Calculated properties

formula  symmetry  case  theory  remark  volume [Å³ per atom]  experiment
10H-SiC  P3m1, No. 156  +3.6% uniaxial strain along [1-100]  GFN1-xTB (tight binding)  -  11.5  unstrained SiC (P3m1): volume 10.34 Å³/atom (diffraction)
Mn2Ba2As2O  P63/mmc, No. 194  -  PET-OMat-S (machine-learned potential)  not the ground state  25.6  -
akimotoite (MgSiO3)  -  -1.5% biaxial strain in the (0001) plane  MACE-MPA-0 (machine-learned potential)  -  8.8  unstrained MgSiO3 (R-3): volume 8.75 Å³/atom (diffraction)
InAl4N5  R-3m  -1.5% biaxial strain in the (0001) plane  PBEsol  -  8.9  -
NaCl-type CdS  -  -  PBE+D2  -  19.5  CdS (F-43m): volume 24.81 Å³/atom (diffraction)
LuScLa2O6  Pm, No. 6  -0.5% uniaxial strain along [001]  PBE  -  14.7  -
In3AlGa2P6  P31m  +2% biaxial strain in the (0001) plane  GFN1-xTB (tight binding)  -  24.6  -
MoZrC2  P4/mmm, No. 123  +1.5% uniaxial strain along [001]  PET-OMAD-S (machine-learned potential)  -  11.4  -
NbSiC2  P63mc, No. 186  -  PBE  -  12.4  -
MgCd2SeTe2  P3m1  -  BLYP  -  35.1  -
VTiTa2C4  C2/m, No. 12  -1.2% uniaxial strain along [010]  PBE  -  10.3  -
PbZnPdRu  P4mm, No. 99  -1.6% biaxial strain in the (001) plane  PBE  -  17.0  -
SnTiSr2O6  P4mm, No. 99  -  rigid-ion Morse (force field)  doubtful  12.8  -
ReMoS2Te2  Imm2, No. 44  +1.5% biaxial strain in the (001) plane  PBE  -  22.6  -
CoFe6Zr4Si6  Im-3m, No. 229  -  PBE  -  13.8  -
BeLiAs  P4/nmm, No. 129  -  PBE  -  14.6  volume 14.57 Å³/atom (diffraction)
CuAu-ordered InGaSb2  P-4m2  -  PBEsol  -  31.6  -
MgGeSi2O7  C2, No. 5  -  rigid-ion Morse (force field)  -  10.5  -
VNb3TaN5  Cm, No. 8  -3.6% biaxial strain in the (001) plane  PBEsol  -  9.7  -
paraelectric TaLiO3  -  -  CHGNet 0.3.0 (machine-learned potential)  -  11.0  TaLiO3 (R3c): volume 10.56 Å³/atom (diffraction)
LiAuO  C2/c  at 2.5 GPa  SevenNet-0+D3(BJ) (machine-learned potential)  -  12.6  -
InBPAs  Pmm2  -  PET-OMat-S (machine-learned potential)  -  19.3  -
NbTiN2  P4/mmm, No. 123  -  r2SCAN  -  10.2  -
La2RuAlO6  P4/mmm  at 5 GPa  PET-OMat-S (machine-learned potential)  -  11.5  -
Mg2HgSeTe2  P3m1, No. 156  +2.4% biaxial strain in the (0001) plane  PBEsol  -  32.1  -
Ga2B2N3As  Pmm2, No. 25  -  rVV10  -  14.8  -
Cd3ZnTe2Se2  Pm  -0.75% biaxial strain in the (001) plane  PET-OMat-S (machine-learned potential)  -  31.1  -
Ga2AsSb  Pmm2, No. 25  +1% biaxial strain in the (001) plane  PBE  -  27.2  -
CaBa2As2  Cmc21, No. 36  -  PBEsol  -  34.6  -
Mo2TiSi6  C222, No. 21  -  PBEsol  -  13.4  -
wurtzite GaSb  P63mc, No. 186  -  PBEsol  -  28.5  -
BiY3O4Se2  Amm2, No. 38  +1% biaxial strain in the (010) plane  PBEsol  -  17.6  -